Computed values

Calculations on FeZn13 intermetallic in No. 12 with LDA yield a calculated band gap of 0.0 eV.
Calculations on the copper zinc indium oxide CuZnInO3 in No. 156 with optB88-vdW yield a calculated band gap of 0.0 eV.
Calculations on neon (Ne) in No. 194 with rev-vdW-DF2 yield a calculated band gap of 11.8 eV. When Ne (solid, Fm-3m) is measured, the band gap is 21.6 eV.
Calculations on Ga7AlTeSe7 in No. 156 (at 4 GPa) with GW (G₀W₀@r2SCAN) yield a calculated band gap of 1.3 eV.
With HSE06+D3(BJ), we obtain for NTe in No. 63 a calculated band gap of 0.0 eV.
With HSE06, we obtain for NaSbSe2 in R-3m a calculated band gap of 1.2 eV. When NaSbSe2 (Fm-3m) is measured, the band gap is 1.3 eV (298 K, approximate).
With AM05, we obtain for the indium gallium scandium nitride In4GaScN6 in No. 143 a calculated band gap of 1.0 eV.
With mBEEF, we obtain for Pt10NiPd intermetallic in No. 10 a calculated band gap of 0.0 eV.
Calculations on CsBaTeF in No. 129 with LMBJ yield a calculated band gap of 2.3 eV.
With HSE06, we obtain for the scandium gold vanadium oxide ScAuV2O7 in No. 5 a calculated band gap of 3.1 eV.
Calculations on C28H24N2O4S4 in No. 2 (at 1 GPa) with revPBE0 yield a calculated band gap of 2.3 eV.
Calculations on the calcium palladium oxide CaPd4O8 in No. 166 with HSE06 yield a calculated band gap of 0.0 eV.
With PBE0@PBE, we obtain for the barium strontium zirconium oxide BaSrZr2O6 in No. 123 (remark: doubtful: the cells may differ in a second way, such as a distortion that only some of them made, so their differences needn't come from the stated change) a calculated band gap of 5.8 eV.
With PBEsol+DMFT, we obtain for L12 Fe3Pt in No. 221 ((111) plane strained biaxially by -0.5%) a calculated band gap of 0.0 eV.
With HSE06, we obtain for Sc4Ni6SiGe in P-3m1 (+1.6% uniaxial strain along [11-20]) a calculated band gap of 0.0 eV.
With DD-RSH-CAM, we obtain for indium monosulfide (InS) in No. 58 (+1.5% [100] uniaxial strain) a calculated band gap of 2.7 eV. Measurements on unstrained InS (orthorhombic, Pnnm) find a band gap of 2.11 eV (single crystal, 10 K, optical absorption).
With PBEsol, we obtain for TaCoNiGa intermetallic in No. 129 a calculated band gap of 0.0 eV.
Calculations on C10H4P2S2 in No. 14 with HSE06+D3(BJ) yield a calculated band gap of 1.7 eV.
Calculations on TaCoNi2 intermetallic in No. 38 with SCAN yield a calculated band gap of 0.0 eV.
Calculations on B3 magnesium selenide ((001) plane strained biaxially by -3%) with HSE06 yield a calculated band gap of 3.6 eV. Experimentally, unstrained MgSe (zincblende, F-43m) has a band gap of 4.0 eV.
Calculations on C10H8N2 in No. 14 (at 1.5 GPa) with HSE06+D3 yield a calculated band gap of 4.0 eV.
With RS-DDH, we obtain for Ag2BiSbO4 in C2 a calculated band gap of 2.3 eV.
Calculations on MnZnCd2In3 intermetallic in No. 12 with r²SCAN yield a calculated band gap of 0.0 eV.
Calculations on Zn3SeTe2 in No. 21 (biaxially strained by +1.5% in the (001) plane, cell otherwise fixed) with HSE06 yield a calculated band gap of 1.0 eV.
Calculations on the manganese mercury fluoride MnHgF2 in No. 12 ((001) plane strained biaxially by +1%) with PBEsol (remark: doubtful) yield a calculated band gap of 0.2 eV.
With PBEsol, we obtain for RbKBrI in No. 123 (biaxially strained by +1.6% in the (110) plane, cell otherwise fixed) a calculated band gap of 3.9 eV.
Calculations on the barium strontium zirconium oxide BaSr5ZrO8 in No. 71 with r2SCAN0 yield a calculated band gap of 5.8 eV.
With HSE06, we obtain for Zr2OsCo intermetallic in No. 166 ((110) plane strained biaxially by -3%) (remark: not the ground state) a calculated band gap of 0.0 eV.
With PBEsol, we obtain for FeCoMn in Pnma (+2% uniaxial strain along [010]) a calculated band gap of 0.0 eV.
Calculations on WOCl2 in C2/m (at 1.5 GPa) with r2SCAN+rVV10 yield a calculated band gap of 0.0 eV.
Calculations on YCuSn2S4 in P2/m with M11 yield a calculated band gap of 5.0 eV.
With HSE06, we obtain for the cesium magnesium tin phosphide Cs2MgSnP2 in No. 115 a calculated band gap of 0.0 eV.